| Compound | Space group | System | Theory | Remark | Result | experiment |
|---|---|---|---|---|---|---|
| HfZr₂TiO₈ | Pm | uniaxial [001] strain of -0.5% | GGA-PBEsol | - | hole effective mass (harmonic mean over directions) 2.529 m_0; strain-induced change in total energy 0.078 meV atom⁻¹; uniaxial stress (tension positive) -0.196 GPa | - |
| disilicon dinitride oxide | Cmc2₁ | under biaxial strain of -0.8% in the (001) plane | r²SCAN | - | atomic volume 12 Å^3/atom | unstrained Si2N2O (Cmc21): volume = 11.70 Å³/atom (diffraction) |
| Cd₂SnSe₃ | P3̄m1 | - | GGA-PBEsol | - | density of states within about 0.2 eV of the Fermi energy 0.101 states/eV per atom; polycrystalline shear modulus in the Voigt-Reuss-Hill approximation 30.77 GPa; VRH-averaged elastic modulus E 80.22 GPa; elastic stiffness c11 107.6 GPa; elastic stiffness c12 45.50 GPa; elastic stiffness c13 52.37 GPa | - |
| ZnIn2Se4 | Fd-3m | - | GGA-PBE | - | atomic volume 26 Å^3/atom | ZnIn2Se4 (I-4): volume = 26.60 Å³/atom (diffraction) |
| SnGe₃ | R3m | under biaxial strain of +1% in the (0001) plane | GGA-PBEsol | - | density of states within about 0.2 eV of the Fermi energy 0.074 states/eV per atom; strain-induced change in total energy 1.874 meV atom⁻¹; ⟨σ∥⟩ (tension positive) 1.268 GPa | - |
| rhombohedral antimony | - | - | GGA-PBE | - | crystal density 6.330 g/cm^3; average nearest-neighbor distance ⟨dNN⟩ 2.951 Å; cell length a 4.379 Å; unit-cell parameter c 11.54 Å; shortest interatomic distance involving Sb 2.951 Å | density = 6691 kg/m³ (293 K), a = 4.307, c = 11.273 Å (A7, 299 K) |
| WSeTe | P6₃mc | uniaxial [112̄0] strain of -1% | GW (G₀W₀@PBE) | - | calculated lowest direct bandgap 1.772 eV | - |
| Ac₂ZnSn | Fm3̄m | under biaxial strain of +0.5% in the (001) plane | r²SCAN | - | lowest zone-centre optic mode frequency (negative when imaginary) 79.99 cm⁻¹ | - |
| Mo₄SSe₇ | Pm | under biaxial strain of -1.5% in the (001) plane | GFN1-xTB (tight binding) | doubtful: it relaxed to a cell whose proportions differ from the given one's by over 8% | atomic volume 19 Å^3/atom | - |
| Rb4PtPdC4 | P-3m1 | - | PET-MAD-S 1.6 (machine-learned potential) | - | atomic volume 26 Å^3/atom | - |
| cubic barium disilicide | - | - | PBE+D3(BJ) | doubtful: it includes the strain energy of another functional's geometry | relative energy vs. the Pnma polymorph -34.54 meV atom⁻¹ | - |
| hcp ruthenium | P6₃/mmc | under biaxial strain of +2% in the (0001) plane | GGA-PBEsol | - | cell length a 2.745 Å; unit-cell parameter c 4.198 Å; crystal density 12.25 g/cm^3; average nearest-neighbor distance ⟨dNN⟩ 2.630 Å; minimum distance from Ru to its nearest neighbors 2.630 Å; distance from ruthenium to the furthest atom in its first coordination sphere 2.745 Å | unstrained Ru (P63/mmc): a = 2.706, c = 4.282 Å (polycrystal, X-ray diffraction); unstrained Ru (hexagonal, P63/mmc): density = 12.3 g/cm³ (298 K) |